Hg3SeTe2 (space group C222, orthorhombic); PBEsol; atomic volume: 32.7 Å3/atom
Nb6PtAu (space group Pm-3, cubic), -2.4% biaxial strain in the (001) plane, other dimensions held; rSCAN; calculated Eg: 0.00 eV
Cd2Zn3Se4Te (space group Imm2, orthorhombic); r²SCAN+D4; atomic volume: 26.0 Å3/atom
PtMoS4 (space group P2/m, monoclinic); vdW-DF-cx; average DOS within approximately ±0.2 eV of the Fermi level: 0.561 states/eV per atom
ScGe (space group Fm-3m, cubic); PBE (remark: without LO-TO splitting); ω_max(Γ): 241 cm^-1
YScTi2O6 (space group P21/c); PBE; magnetization M: 0.20 μB per atom
ScInN2 (space group P4/mmm); PBE; incompressibility: 177 GPa
Fe2PdNi (space group P4/mmm, tetragonal), +1.5% biaxial strain in the (001) plane; PBEsol; atomic volume: 12.2 Å3/atom
SnSi4CGe4 (space group R3m, rhombohedral); PBEsol; average DOS within approximately ±0.2 eV of the Fermi level: 0.093 states/eV per atom
FeSn2 (space group Fmmm), -2% uniaxial strain along [001]; CHGNet 0.3.0 (machine-learned potential); atomic volume: 19.3 Å3/atom [experiment: unstrained FeSn2 (I4/mcm): volume = 18.97 Å³/atom (diffraction)]
CuFeSeTe (space group Pmm2, orthorhombic); LDA; average DOS within approximately ±0.2 eV of the Fermi level: 0.830 states/eV per atom; Fermi-surface average of vF: 2.570 10⁵ m/s; spin polarization P close to the Fermi level: -20.71 %; maximum atom-resolved spin moment: 2.398 μ_B
AuAg2Sn3 (space group Fmm2), -3% uniaxial strain along [100]; PBEsol; average DOS within approximately ±0.2 eV of the Fermi level: 0.346 states/eV per atom; ΔE vs. the undeformed cell: 6.003 meV/atom; uniaxial stress (tension positive): -3.093 GPa